Calculated properties

GeSnSSe (No. 166)
functional: PBEsol
V/N: 22.5 Å^3/atom

MgGeAs2 (I-42d), at 1.5 GPa
functional: PBEsol
V/N: 24.0 Å^3/atom

ordered Si<sub>0.5</sub>Ge<sub>0.25</sub>Sn<sub>0.25</sub> (No. 42), +0.5% uniaxial strain along [001]
functional: HSE06
V/N: 25.4 Å^3/atom

YAu<sub>5</sub>As (No. 123)
functional: PBEsol
V/N: 19.6 Å^3/atom

ScCu2InO4 (P-3m1)
functional: rev-vdW-DF2
V/N: 13.4 Å^3/atom

Sr<sub>4</sub>YSc<sub>7</sub>O<sub>16</sub> (No. 6)
functional: HSE06
remark: doubtful: the cell isn't fully relaxed
V/N: 12.7 Å^3/atom

ScO2 (C2/m), +1.5% uniaxial strain along [100]
functional: BLYP
V/N: 11.2 Å^3/atom

Ag<sub>2</sub>HgGeS<sub>3</sub>Te (No. 8)
functional: r²SCAN
V/N: 25.0 Å^3/atom

TiTa<sub>2</sub>Mo (No. 225)
functional: r²SCAN
V/N: 17.0 Å^3/atom

antimony trifluoride (No. 40)
functional: HSE06+D3
V/N: 16.5 Å^3/atom
experiment: volume 16.76 Å³/atom (diffraction)

L12-ordered CrPt<sub>3</sub>, -1.5% biaxial strain in the (001) plane
functional: LDA
V/N: 13.8 Å^3/atom
experiment: unstrained CrPt3 (Pm-3m): volume 14.52 Å³/atom (diffraction)

Ta<sub>5</sub>Al (No. 65)
functional: r²SCAN
V/N: 17.6 Å^3/atom